Computed values

Calculations on CaCoRu2B2 [Cmmm] with r²SCAN (remark: the magnetic order is undecided) yield a net magnetic moment μ of 0.30 μ_B/atom.
Calculations on LuNiSn₂ [C2/m] (nonmagnetic calculation) with r²SCAN yield a theoretical density of 9.06 g/cm³, a cohesive energy of 4.26 eV/atom and a N(EF) of 0.347 per eV per atom.
Calculations on Ga4VO8 [C2/m] with HSE yield a HSE06 Young's modulus of 215 GPa, a HSE06 shear modulus G of 83 GPa, a Heyd–Scuseria–Ernzerhof (HSE06) bulk modulus B of 179 GPa and an acoustic impedance Z of 39.22 MRayl.
With the RPA on the volume (on r2SCAN's orbitals), we obtain for Mg(OH)F (magnesium hydroxide fluoride) [Pnma] a RPA equilibrium volume of 9.01 Å^3/atom. In experiments on it, the volume is 9.10 Å³/atom (diffraction).